Within GW (G₀W₀@PBEsol), rutile germanium dioxide is found to have a calculated Eg of 3.67 eV. Experiment gives it a band gap of 4.68 eV (rutile, 10 K, optical absorption).

BNi₆Tl₄ (space group P6₃/mmc, No. 194) was studied in GGA-PBE, where its magnetization M equals 0.00 μB per atom.

molybdenum (ε_[111] = -1.2%, uniaxial) was studied in GGA-PBEsol, where its volume equals 15.2 A^3/atom. As measured, unstrained Mo (Im-3m) has a volume of 15.58 Å³/atom (diffraction).

Within PET-OMat-S (machine-learned potential), As₃In₄Sb (space group Fmm2, No. 42) is found to have a volume of 31.3 A^3/atom.

Within GGA-PBE, Dy6AuCd (space group Pm-3) (at 6 GPa) is found to have a magnetization M of 3.63 μB per atom.

Hg2ZnTe3 (space group C2) (+2% biaxial strain in the (001) plane) was studied in PBE0@PBE, where its calculated Eg equals 1.83 eV.

WMoTe4 (space group P-6m2) was studied in GLLB-SC, where its electron band mass equals 0.47 mₑ.

Within DFT-LDA, a two-dimensional (2D) nanosheet of BiI₆Sb (uniaxial Δa/a0 = +1%, with a the shortest lattice vector) is found to have an electron band mass of 0.32 mₑ.

Within DFT-LDA, GaInO₃ II (-4.5% equibiaxial strain in (112̄0)) (remark: doubtful) is found to have a strain energy of 39.38 meV/atom.

Within rev-vdW-DF2, AlBN₂ (space group P6̄m2, No. 187) is found to have a calculated Eg^dir of 2.377 eV.

CoFe₅Rh₄ (space group P4/m, No. 83) was studied in GGA-PBEsol, where its electronic density of states near the Fermi level (within about 0.2 eV) equals 0.941 states/eV per atom, its degree of spin polarisation around EF equals -74.81 % and its maximum local spin moment equals 3.185 μB.

AuPd (space group R3̄m, No. 166) (+1.5% equibiaxial strain in (101̄0)) was studied in GGA-PBE, where its volume equals 16.8 A^3/atom.